monoclinic PbB<sub>2</sub>SeS<sub>3</sub> [C2] | r2SCAN | static dielectric constant: 29
monoclinic Mg<sub>3</sub>PBr<sub>3</sub> [Pm] | HSE03 | computed smallest direct gap: 2.646 eV
tetragonal ZnIn<sub>2</sub>SiN<sub>4</sub> [I-42m] | MACE-MPA-0+D3(BJ) (machine-learned potential) (remark: without LO-TO splitting) | highest zone-center phonon frequency: 756 cm-1
tetragonal HfZrIr<sub>2</sub>As<sub>2</sub> [P-4m2] | optB88-vdW | volume: 19 Å³/atom
monoclinic Cu<sub>2</sub>Ga<sub>2</sub>SeS<sub>3</sub> [C2] | PET-OMat-S (machine-learned potential) | volume: 20 Å³/atom
NaLiBe2As2 [P-3m1], on the lattice of NaLiBe2P2 | TASK | computed smallest direct gap: 3.145 eV
cubic V<sub>2</sub>MoCu [Fm-3m] | vdW-DF2 | volume: 15 Å³/atom
β-ZnMoO<sub>4</sub> | PBEsol (remark: without LO-TO splitting) | highest zone-center phonon frequency: 859 cm-1; vs expt.: highest zone-centre phonon 878 cm⁻¹ (powder, FT-Raman)